DFT results

We ran rSCAN on a neutral Os vacancy in orthorhombic OsB2 (Pmmn) (24-atom cell, Os-rich) (remark: doubtful: it includes the strain energy of another functional's geometry) and found that its E_form is 3.3 eV. When the (100) surface of Y2AlSi2 (Immm, No. 71) (slab thickness = 8.2 Å) is calculated with PBE, the γ_surf is 1.4 J m-2. When Fe3WCo2Ni2 (Cmm2, No. 35) is calculated with LDA, the magnetization M is 0.9 μB/atom. When a (111) surface slab of NiTi2 (approximately 10 Å thick, with Ta on the outermost Ti sites) is calculated with PBE, the magnetization M is 0.3 μB/atom. We ran WC on the (100) surface of FeCoNi (I4mm) (4.9 Å film) and found that its DOS within ~0.2 eV of EF is 1.228 states/eV per atom, its degree of spin polarisation around EF is -70.38 % and its maximum site-projected spin moment is 2.914 μ_B. We ran PBE on Al substituting for Sn (site 2 of 2) in Sn2GeSiO8 (Cmm2) (1 in 4) and found that its computed largest energy gap near the Fermi level is 1.799 eV and its computed gap between the highest occupied and lowest unoccupied levels is 0.000 eV. When ordered InSe0.25S0.75 (Pm-3m, No. 221) is calculated with PET-MAD-S 1.6 (machine-learned potential) (remark: doubtful: the cell and its end members may not have kept one structure), the mixing energy relative to InSe and InS in the Fm-3m structure is 8.644 meV per atom. When AlB2-type TaB2 (P6/mmm) is calculated with PBEsol, the DOS within ~0.4 eV of EF is 0.309 states/eV per atom. When In substituting for Al (11-fold site) in Pt2Al3 (P-3m1) (1 in 18) is calculated with MACE-MPA-0 (machine-learned potential), the energy of substitution is 1.2 eV. When the (100) surface of PtCu6 (C2/m, No. 12) (slab thickness = 12.9 Å) is calculated with r2SCAN, the DOS within ~0.2 eV of EF is 0.346 states/eV per atom. We ran PBEsol on the (10-10) surface of 2H-SiC (P63mc) (13.4 Å film, hydrogen-capped) and found that its electron affinity is 2.4 eV. We ran PBE on neutral antisite Ga on the Cr sublattice (Ga_Cr) in CrGaO3 (R32, No. 155) (supercell of 40 atoms) and found that its total spin moment per cell is 3 μ_B and its maximum site-projected spin moment is 2.631 μ_B. When MgSnN2 (P3m1) is calculated with vdW-DF2, the computed bandgap energy is 0.0 eV. In the lab, MgSnN2 (alloy, Fm-3m) shows a band gap of 2.3 eV. When a neutral vacancy on the As sublattice (V_As) (site 2 of 7) in Ga5Al2As7 (Cm, No. 8) (42-atom host supercell, chemical potentials taken from the elemental phases) is calculated with PBEsol, the E_form is 3.1 eV. We ran PBE on the (10-10) surface of CoCu (P-3m1, No. 164) (slab thickness = 6.5 Å) and found that its average distance from each atom to its closest neighbor is 2.452 angstrom, its vertical distance between the film's topmost and bottommost nuclei is 4.991 angstrom and its minimum interatomic distance is 2.389 angstrom. When B20 NiSi (P213) is calculated with PBE, the DOS within ~0.2 eV of EF is 0.328 states/eV per atom. When Ag2CuAl (I-4m2) is calculated with EAM (force field), the B0 is 123 GPa. We ran PBEsol+D3(BJ) on a sheet of Bi3SbTe6 (Cm) (2 layers) (remark: doubtful) and found that its IP is 4.8 eV. When ordered AlSb0.2P0.2As0.6 (Cm, No. 8) is calculated with PBEsol, the directional harmonic mean hole mass ⟨1/mh*⟩⁻¹ is 0.350 m_0 and the mixing energy relative to Al5P2As3 and Al5Sb2As3 in the Cm structure is 9.555 meV per atom. We ran PBE0@PBE on a nanosheet of diindium pentatelluride (Cmc21, No. 36) (1 monolayer) and found that its IP is 5.7 eV. When Ti3Mo3Co7 (R3m, No. 160) is calculated with EAM (force field), the elastic stiffness constant C44 is 47.04 GPa and the ν (Hill average) is 0.326. When TaSTe (F-43m) is calculated with PET-OMAD-S (machine-learned potential), the formation energy per atom is -0.7 eV per atom. We ran PBE on a nanosheet of 2H-tungsten ditelluride (1 monolayer) and found that its IP is 4.6 eV. When FeNi2Br6 (C2/m, No. 12) is calculated with rev-vdW-DF2, the volume per atom is 24 A^3/atom.